Calculated properties

With r²SCAN, we obtain for AgAuLaMg (R3m) a basal-plane resistivity due to electron-phonon scattering at 300 K of 18.07 μΩ·cm, a phonon-limited resistivity along the c axis at 300 K of 41.74 μΩ·cm, an e-ph coupling constant of 0.467 and an electronic MFP λe (T = 300 K) of 5.857 nm.

Calculations on N4Ta3Ti3 (P4mm) with r²SCAN yield a basal-plane resistivity due to electron-phonon scattering at 300 K of 34.76 μΩ·cm, a phonon-limited resistivity along the c axis at 300 K of 314.6 μΩ·cm, an e-ph coupling constant of 0.663 and an electronic MFP λe (T = 300 K) of 2.645 nm.

Calculations on CHfSnZr (P6_3mc) with r²SCAN yield a basal-plane resistivity due to electron-phonon scattering at 300 K of 14.20 μΩ·cm, a phonon-limited resistivity along the c axis at 300 K of 29.02 μΩ·cm, an e-ph coupling constant of 0.362 and an electronic MFP λe (T = 300 K) of 9.047 nm.

With r²SCAN, we obtain for AuCu3Mg4 (P4/mmm) a basal-plane resistivity due to electron-phonon scattering at 300 K of 5.137 μΩ·cm, a phonon-limited resistivity along the c axis at 300 K of 5.357 μΩ·cm, an e-ph coupling constant of 0.298 and an electronic MFP λe (T = 300 K) of 19.03 nm.

Calculations on Ga2PdPtSr (I-4m2) with PBEsol (remark: doubtful) yield a basal-plane resistivity due to electron-phonon scattering at 300 K of 27.65 μΩ·cm, a phonon-limited resistivity along the c axis at 300 K of 22.18 μΩ·cm, an e-ph coupling constant of 0.426 and an electronic MFP λe (T = 300 K) of 6.888 nm.

With PBEsol, we obtain for CaPtSi3 (I4mm) a basal-plane resistivity due to electron-phonon scattering at 300 K of 20.32 μΩ·cm, a phonon-limited resistivity along the c axis at 300 K of 27.24 μΩ·cm, an e-ph coupling constant of 0.463 and an electronic MFP λe (T = 300 K) of 8.185 nm.

With r²SCAN, we obtain for Cu2P4Sr (I4/mmm) a basal-plane resistivity due to electron-phonon scattering at 300 K of 59.47 μΩ·cm, a phonon-limited resistivity along the c axis at 300 K of 90.35 μΩ·cm, an e-ph coupling constant of 0.471 and an electronic MFP λe (T = 300 K) of 7.663 nm.

With PBEsol, we obtain for TiZrV2N4 (P3m1) (on the lattice of TiNbV2N4) a basal-plane resistivity due to electron-phonon scattering at 300 K of 63.26 μΩ·cm, a phonon-limited resistivity along the c axis at 300 K of 29.85 μΩ·cm, an e-ph coupling constant of 0.807 and an electronic MFP λe (T = 300 K) of 2.807 nm.

Calculations on Si2VZr2 (P4/mbm) (on the lattice of Nb2VSi2) with PBEsol yield a basal-plane resistivity due to electron-phonon scattering at 300 K of 12.97 μΩ·cm, a phonon-limited resistivity along the c axis at 300 K of 13.64 μΩ·cm, an e-ph coupling constant of 0.150 and an electronic MFP λe (T = 300 K) of 13.12 nm.

Calculations on NiB (nickel monoboride) (P6_3/mmc) with PBEsol yield a basal-plane resistivity due to electron-phonon scattering at 300 K of 15.53 μΩ·cm, a phonon-limited resistivity along the c axis at 300 K of 17.33 μΩ·cm, an e-ph coupling constant of 0.480 and an electronic MFP λe (T = 300 K) of 4.873 nm. Experimentally, NiB (Cmcm) has a resistivity of 50 μΩ cm (295 K).

With r²SCAN, we obtain for AgBaGe2Si (I4mm) a basal-plane resistivity due to electron-phonon scattering at 300 K of 14.37 μΩ·cm, a phonon-limited resistivity along the c axis at 300 K of 96.08 μΩ·cm, an e-ph coupling constant of 0.402 and an electronic MFP λe (T = 300 K) of 10.21 nm.

Calculations on AlNbNi2 (P6_3/mmc) with PBEsol (remark: doubtful) yield a basal-plane resistivity due to electron-phonon scattering at 300 K of 58.33 μΩ·cm, a phonon-limited resistivity along the c axis at 300 K of 72.16 μΩ·cm, an e-ph coupling constant of 0.385 and an electronic MFP λe (T = 300 K) of 7.092 nm. In the lab, AlNbNi2 (Fm-3m) shows an electron–phonon coupling constant of 0.514 (by McMillan's formula, quoted from da Rocha 1999).

With r²SCAN, we obtain for Pd2RuSc3 (P4/mmm) a basal-plane resistivity due to electron-phonon scattering at 300 K of 11.95 μΩ·cm, a phonon-limited resistivity along the c axis at 300 K of 7.023 μΩ·cm, an e-ph coupling constant of 0.207 and an electronic MFP λe (T = 300 K) of 12.78 nm.

Calculations on ordered PdIn0.5Al0.5 (P4/mmm) with r²SCAN yield a basal-plane resistivity due to electron-phonon scattering at 300 K of 8.266 μΩ·cm, a phonon-limited resistivity along the c axis at 300 K of 9.303 μΩ·cm, an e-ph coupling constant of 0.389 and an electronic MFP λe (T = 300 K) of 12.52 nm.

Calculations on MoNi2Ru (P4/mmm) with r²SCAN (remark: doubtful) yield a basal-plane resistivity due to electron-phonon scattering at 300 K of 23.34 μΩ·cm, a phonon-limited resistivity along the c axis at 300 K of 32.09 μΩ·cm, an e-ph coupling constant of 0.883 and an electronic MFP λe (T = 300 K) of 2.392 nm.

Calculations on HfZn2Si (P4/mmm) with r²SCAN yield a basal-plane resistivity due to electron-phonon scattering at 300 K of 10.53 μΩ·cm, a phonon-limited resistivity along the c axis at 300 K of 15.42 μΩ·cm, an e-ph coupling constant of 0.396 and an electronic MFP λe (T = 300 K) of 11.21 nm.